Within HSE12s, Hf2WAu (P4/mmm) is found to have a bulk elastic modulus of 159 GPa.
InGaAl2SbAs3 (Cm) was studied in DFT (PBEsol) (remark: doubtful: the gap is so narrow that the bands may be crossed or inverted), where its theoretical band gap equals 0.10 eV.
the rubidium potassium rhenium oxide RbK₂ReO₄ (I4̄, no. 82) (biaxially strained by +1.6% in the (001) plane, cell otherwise fixed) was studied in r2SCAN meta-GGA, where its theoretical minimum direct band gap equals 2.503 eV.
Within DFT-LDA, the copper gallium aluminum telluride Cu₂GaAlTe₄ (I4̄, no. 82) (remark: doubtful) is found to have a conduction-band effective mass of 0.20 mₑ.
Within DFT (PBEsol), the calcium lead oxide Ca₂Pb₃O₈ (C2/m, no. 12) (under 15 GPa) is found to have an ε_s of 10.4.
NiCuAl intermetallic (Cmcm, no. 63) was studied in HSE06 hybrid DFT, where its Debye temperature from elastic constants equals 458.6 K.
the niobium oxide Nb₂O₅ (C2/m, no. 12) was studied in HISS, where its theoretical band gap equals 4.75 eV. When Nb2O5 (amorphous) is measured, the band gap is 3.4 eV.
Ba2OTe (P4/nmm) was studied in DFT (PBEsol), where its V/N equals 30.9 Å³/atom. Measurements on Ba2OTe (P4/nmm) find a volume of 31.49 Å³/atom (200 K, diffraction).
MnTiNbAu intermetallic (P4mm, no. 99) was studied in rSCAN, where its total magnetic moment per atom equals 0.69 μB per atom.
Within r2SCAN meta-GGA, Be₂Zn₃S₃Se₂ (R3m, no. 160) is found to have a conduction-band effective mass of 0.22 mₑ.
Within r2SCAN+D3(BJ), Hf₃SSe₂Te₃ (P3m1, no. 156) (ε_biax = -1.5% in the (0001) plane) is found to have an out-of-plane strain ε_⊥ for the (0001) orientation of 0.795 %.
Within BEEF-vdW, BaLi₂HfSe₃S (Cm, no. 8) is found to have a V/N of 27.1 Å³/atom.
the calcium indium nitride CaInN (P4/nmm, no. 129) was studied in DFT (PBEsol), where its wavenumber of the lowest-lying optical phonon at the Brillouin zone centre (negative if imaginary) equals 104.6 1/cm.
Within r2SCAN meta-GGA, α-TeO2 (P41212) (-1% biaxial strain in the (110) plane) is found to have an E_strain of 1.165 meV/atom and a ⟨σ_∥⟩ (tension positive) of -1.291 GPa.
Within r2SCAN meta-GGA, ScBiSbInO₆ (R3, no. 146) (under 2 GPa) is found to have an ε_s of 15.9.
Within rVV10, TiSn₂S₃Se₃ (P3m1, no. 156) is found to have an E_f of -0.65 eV atom⁻¹.
Within r2SCAN+rVV10, Hg₅S₂Se₂Te (R3m, no. 160) is found to have an E_f of -0.20 eV atom⁻¹.
Within r2SCAN meta-GGA, GaBP₂ (R3m, no. 160) (ε_biax = +3% in the (0001) plane) is found to have a theoretical minimum direct band gap of 1.236 eV.
Within PET-OMAD-S (machine-learned potential), BeCd4SSe4 (Imm2) is found to have a G_H of 18.67 GPa, an isotropic Young's modulus in the Voigt–Reuss–Hill (VRH) scheme of 50.51 GPa, a Poisson's ratio (Voigt–Reuss–Hill average) of 0.352, a polycrystalline longitudinal elastic wave velocity v_l of 3.901 km/s, a polycrystalline transverse sound velocity of 1.862 km/s and a Debye temperature from elastic constants of 213.6 K.
the indium tin antimonide InSnSb (P3m1, no. 156) (uniaxial [0001] strain of +1.5%) was studied in HSEsol+SOC, where its V/N equals 28.3 Å³/atom.
Within r2SCAN+D3(BJ), CdPSeTe₂ (C2/m, no. 12) (remark: without LO-TO splitting) is found to have a highest Γ-point phonon frequency of 435 1/cm.
GaSbO₄ (P2₁/c, no. 14) was studied in DFT (PBEsol), where its wavenumber of the lowest-lying optical phonon at the Brillouin zone centre (negative if imaginary) equals 115.7 1/cm.
CdHgZn2Te4 (P-42m) was studied in PET-MAD-S 1.6 (machine-learned potential), where its V/N equals 31.8 Å³/atom.
Within OFR2, Rb₂PdF₃Br (Amm2, no. 38) is found to have a theoretical minimum direct band gap of 1.449 eV.
Nb₂SbAu₉ (P3̄m1, no. 164) was studied in MACE-MPA-0 (machine-learned potential) (remark: doubtful: it relaxed to a cell whose proportions differ from the given one's by over 8%), where its elastic modulus C44 equals 15.63 GPa, its Poisson's ratio (Voigt–Reuss–Hill average) equals 0.442, its polycrystalline longitudinal elastic wave velocity v_l equals 3.148 km/s, its polycrystalline transverse sound velocity equals 1.017 km/s and its Debye temperature from elastic constants equals 129.8 K.
Within DFT-LDA, the hafnium tantalum fluoride HfTaF₆ (Fm3̄m, no. 225) (constrained to the HfVF₆ lattice) (remark: doubtful: a missing or small moment may come from starting with too little spin, or none) is found to have a theoretical band gap of 0.00 eV.
Within HSE06 hybrid DFT, tetragonal YC₂ (ε_biax = +1% in the (001) plane) is found to have a density of states within about 0.2 eV of the Fermi energy of 0.226 states/eV per atom, a mean Fermi velocity ⟨v_F⟩ of 10.52 10⁵ m/s, an E_strain of 2.130 meV/atom and a ⟨σ_∥⟩ (tension positive) of 2.488 GPa.
Within vdW-DF3-opt1, Hf₄Mo intermetallic (I4/m, no. 87) is found to have a V/N of 20.1 Å³/atom.
Zn5S3SeTe (R3m) was studied in r2SCAN meta-GGA (remark: without LO-TO splitting), where its highest Γ-point phonon frequency equals 334 1/cm.
In4NSbPAs (Cm) was studied in r2SCAN meta-GGA, where its V/N equals 25.3 Å³/atom.
Within r2SCAN meta-GGA, Ag₂AuZn₃ intermetallic (R3̄m, no. 166) is found to have a density of states within about 0.2 eV of the Fermi energy of 0.280 states/eV per atom, a Drude ħω_p (rms average over x, y and z) of 7.278 eV, an in-plane Drude plasma frequency of 7.233 eV, a direction-averaged ρλ of 10.29 10⁻¹⁶ Ω m², a ρ_0λ within the basal plane of 10.20 10⁻¹⁶ Ω m² and a product of resistivity and electron mean free path along the c direction of 10.50 10⁻¹⁶ Ω m².
MgAg₂Zn₃ intermetallic (P6/mmm, no. 191) was studied in DFT (PBEsol), where its wavenumber of the lowest-lying optical phonon at the Brillouin zone centre (negative if imaginary) equals -26.04 1/cm.